Calculated properties

| Crystal | Symmetry | System | experiment | Theory | Remark | Result |
|---|---|---|---|---|---|---|
| ordered Ge₀.₅Si₀.₅O₂ | Pmn2₁ | (100)-oriented surface, thickness t = 8.3 Å | - | HSE06@PBE | - | theoretical band gap E_g 2.99 eV |
| zinc-blende gallium phosphide | F4̄3m | (110)-oriented surface, thickness t = 21.1 Å | ionisation energy = 6.01 eV ((110) face) | PBE+D3 | - | ionization energy 5.28 eV |
| hexagonal NiSe | P63/mmc | (10-10) surface, 12.6 Å film | - | DFT (PBEsol) | - | electron work function 5.08 eV |
| Al₂GaN₃ | P3m1 | - | Al2GaN3 (alloy, P63mc): band gap = 4.87 eV (film, optical transmittance and reflectance) | PBE0 | - | theoretical maximum gap around the Fermi energy 5.024 eV; theoretical energy separation between the highest filled and lowest empty states 5.024 eV |
| ordered Sc₀.₅Al₀.₂₅Ga₀.₂₅N | Cm | - | - | DFT (PBE) | - | hole effective mass (harmonic mean over directions) 0.424 mₑ; shear modulus (VRH average) 122.8 GPa; Hill Young's modulus E_H 305.3 GPa; ω_max(Γ) of the simulation cell 669.6 cm⁻¹; mixing energy relative to ScAlN₂ and ScGaN₂ in the C2/m structure 2.995 meV atom⁻¹; Voigt-Reuss-Hill Poisson ratio ν_VRH 0.243 |
| NbOBrI | C2 | sheet, 1 layer | - | PBE+D3(BJ) | - | ionization energy 5.54 eV |
| Janus SnSSe | - | - | - | DFT-LDA | - | m_e* 0.34 mₑ |
| PtPd₃Te₄ | - | (101̄0) surface slab, thickness ≈ 7 Å, S substituted for the outermost Te | - | DFT (PBEsol) | doubtful | mean density of states in a window of roughly ±0.2 eV centred on E_F 0.733 states/eV per atom |
| RbNaO6 | I222 | - | - | SevenNet-l3i5 (machine-learned potential) | - | mean atomic volume 16.9 A^3/atom |
| β-chromium phosphate | Cmcm | - | ordered moment = 2.5 μB (β, CrVO4 type, for Cr, neutron diffraction) | PBEsol+U | not the ground state | largest on-site spin moment 2.887 μ_B |
| ordered Cd₀.₂₅Mg₀.₇₅O | Pm | - | - | DFT (PBEsol) | - | mean atomic volume 12.9 A^3/atom |
| Al₂NiRu | P4/mmm | (110)-oriented surface, thickness t = 4.2 Å | - | DFT-LDA | - | mean density of states in a window of roughly ±0.2 eV centred on E_F 0.755 states/eV per atom |